DFT results

Cu7Ag [P-6m2], -0.75% biaxial strain in the (10-10) plane by PBEsol => cell volume per atom 12.0 Å^3/atom
Hf2FeSi [Cmcm] by PBEsol => cell volume per atom 15.9 Å^3/atom
GaCuSO [R3m] by PBEsol => cell volume per atom 14.8 Å^3/atom
Rh (metallic rhodium) [R-3m] by BEEF-vdW => cell volume per atom 14.3 Å^3/atom [observed: Rh (Fm-3m): volume = 13.75 Å³/atom (diffraction)]
HfSnO4 [C2/m] by r2SCAN => cell volume per atom 14.2 Å^3/atom
Zr3In2Ga [P4/mmm], -1.5% uniaxial strain along [100] by PBEsol => cell volume per atom 20.1 Å^3/atom
C7H5Br2NO2 [P-1], +2% uniaxial strain along [010] by rVV10 => cell volume per atom 12.1 Å^3/atom [observed: unstrained C7H5Br2NO2 (P-1): volume = 12.35 Å³/atom (293 K, diffraction)]
CaNi4Sb2 [R-3m] by PBEsol => cell volume per atom 16.6 Å^3/atom
Ti2SiMoC4 [P3m1] by r2SCAN => cell volume per atom 12.3 Å^3/atom
HfTa4W5 [P4/mmm] by PBEsol => cell volume per atom 16.8 Å^3/atom
Li2SrGeSe4 [I-42m] by LDA => cell volume per atom 22.7 Å^3/atom
AgCu8 [P-31m], -0.5% uniaxial strain along [1-100] by r2SCAN => cell volume per atom 12.1 Å^3/atom
beta-zirconium [Im-3m] by LAK => cell volume per atom 24.6 Å^3/atom [observed: volume = 23.72 Å³/atom (diffraction)]
Ti3CrCN [Amm2] by MACE-MPA-0 (machine-learned potential) => cell volume per atom 11.8 Å^3/atom
Nb4GaC2As [P-6m2] by r2SCAN => cell volume per atom 14.4 Å^3/atom
UPSe [P4/nmm] by PBEsol => cell volume per atom 19.7 Å^3/atom [observed: volume = 21.30 Å³/atom (diffraction)]
V3Ru2 [P4/mmm] by PBEsol => cell volume per atom 13.0 Å^3/atom
Hf2N2O [C2/m], +1% biaxial strain in the (001) plane by PBEsol => cell volume per atom 11.7 Å^3/atom
W2AlC [P6_3/mmc] by optB86b-vdW => cell volume per atom 13.2 Å^3/atom
B5NPAs3 [Imm2] by HSE06 => cell volume per atom 11.5 Å^3/atom
Ca6SnSiNF [F-43m] by r2SCAN+SOC => cell volume per atom 22.5 Å^3/atom
C12H10Cl2ZnN2O4 [P-1], +1.5% uniaxial strain along [100] by r2SCAN+D3(BJ) => cell volume per atom 10.4 Å^3/atom
C4F12O5Sb2 [C2/c], at 2 GPa by vdW-DF3-opt1 => cell volume per atom 12.2 Å^3/atom [observed: C4F12O5Sb2 (C2/c) at ambient pressure: volume = 14.76 Å³/atom (diffraction)]
WTiSn2Se8 [C2/m], +0.5% biaxial strain in the (001) plane by r2SCAN => cell volume per atom 25.9 Å^3/atom